| Formula | Symmetry | Case | Method | Cell volume per atom [A^3/atom] | expt. |
|---|---|---|---|---|---|
| ordered CuIn0.125Ga0.875O2 | P1, triclinic | - | DFT-r2SCAN | 12 | - |
| V5Si4 | P4_12_12, tetragonal | - | DFT-r2SCAN | 13 | - |
| Y3In | Pm-3m, cubic | - | DFT-r2SCAN | 29 | - |
| Hf2Bi | I4/mmm | - | r2SCAN+rVV10 | 23 | - |
| Zn2SiS4 | I-42m, tetragonal | - | r2SCAN+rVV10 | 20 | - |
| ordered Mg0.125Zn0.875Se | F-43m, cubic | - | DFT-HSE06 | 24 | - |
| PbSb2O6-type SrSb2O6 | - | - | DFT-r2SCAN | 15 | volume = 14.35 Å³/atom (294 K, diffraction) |
| ZrTaC2 | R-3m, rhombohedral | - | r2SCAN+rVV10 | 12 | - |
| Fe2Pt3 | Fdd2, orthorhombic | - | DFT-r2SCAN | 14 | - |
| Co3Al | Fm-3m | - | DFT-r2SCAN | 11 | - |
| RbBa23Sr8O32 | P4/mmm, tetragonal | - | r2SCAN0 | 20 | - |
| Cu3AsTe4 | I-42m, tetragonal | - | DFT-PBEsol | 26 | - |
| KSr2Si4O10F | P21/c | - | DFT-r2SCAN | 15 | - |
| CsCl-type MnZn | - | - | DFT-r2SCAN | 14 | volume = 14.47 Å³/atom (diffraction) |
| La(CN2)F | Cmcm, orthorhombic | - | DFT-r2SCAN | 13 | - |
| Sr6ZnHf(BO3)6 | R-3, rhombohedral | - | DFT-r2SCAN | 12 | - |
| Zr3Cu3O | Fd-3m, cubic | - | DFT-r2SCAN | 15 | - |
| ZrTi2Ge | Cmcm | - | DFT-r2SCAN | 18 | - |
| FeNiSb4 | P2_1/c, monoclinic | - | DFT-r2SCAN | 21 | - |
| K3Mn2O8 | R-3m, rhombohedral | - | r2SCAN+U | 15 | - |
| K5(CN2)3 | Im-3m, cubic | - | DFT-r2SCAN | 18 | - |
| ScTeSe | Cmcm | - | r2SCAN+rVV10 | 27 | - |
| NaRuOBr4 | C2/m, monoclinic | - | r2SCAN+rVV10 | 24 | - |
| Ga2Te3 | Cc, monoclinic | - | DFT-r2SCAN | 32 | - |
| SrZnOS | P6_3mc, hexagonal | - | DFT-r2SCAN | 19 | - |
| Sr4As2S | I-42d, tetragonal | - | DFT-HSE06 | 29 | - |
| K2BeSnTe4 | I-42m | - | r2SCAN+rVV10 | 32 | - |
| Rh2AlSi2 | P-3m1, trigonal | - | DFT-r2SCAN | 14 | - |
| FeTh5Se4 | C2/m, monoclinic | nonmagnetic calculation | DFT-r2SCAN | 26 | - |
| LaBi17Sc6O36 | P1, triclinic | - | r2SCANh | 16 | - |
| MnFe7 | I4/mmm, tetragonal | - | DFT-r2SCAN | 12 | - |
| InAsTe3 | P21/m | - | r2SCANh | 31 | - |